{"compound": "InSc₃Cd₂O₈", "space_group": "R3̄m", "system": "under biaxial strain of -3.6% in the (0001) plane", "method": "r2SCAN", "calculated min. direct gap [eV]": 3.063}
{"compound": "Mg₃CdSeTe₃", "space_group": "P3m1", "method": "r2SCAN", "calculated min. direct gap [eV]": 1.924}
{"compound": "AgIn2AsS2", "space_group": "I-4m2", "method": "r2SCAN+rVV10", "calculated min. direct gap [eV]": 0.237}
{"compound": "Bi2TeO6", "space_group": "Ccce", "system": "on the lattice of Bi2SeO6", "method": "evGW@r2SCAN", "calculated min. direct gap [eV]": 3.091}
{"compound": "BiSrBO₄", "space_group": "C2/m", "method": "HSE06", "calculated min. direct gap [eV]": 4.454}
{"compound": "CaMgSi", "space_group": "P4/nmm", "method": "HSE06", "calculated min. direct gap [eV]": 0.469, "measured": "CaMgSi (Pnma): band gap = 0.26 eV (photoemission)"}
{"compound": "Hg₄PbSe₂Te₃", "space_group": "I4̄m2", "method": "HISS", "calculated min. direct gap [eV]": 0.719, "directionally averaged hole effective mass (harmonic mean) [m_0]": 0.177}
{"compound": "B₂NP", "space_group": "P4̄m2", "system": "under 8 GPa", "method": "HSE06", "calculated min. direct gap [eV]": 1.238}
{"compound": "CaMgPO4F", "space_group": "C2/c", "method": "PBEsol", "calculated min. direct gap [eV]": 5.711}
{"compound": "epsilon-indium monoselenide", "system": "under uniaxial strain of +2.4% in the [0001] direction", "method": "HLE17", "calculated min. direct gap [eV]": 1.100, "measured": "unstrained InSe (P-6m2): band gap = 1.31 eV (4 K, near-band-edge photoluminescence peak)"}
{"compound": "AlKS₂", "space_group": "P4̄m2", "method": "LDA", "calculated min. direct gap [eV]": 2.061}
{"compound": "Ba₆STeSe₄", "space_group": "C2/m", "method": "SCAN", "calculated min. direct gap [eV]": 2.451}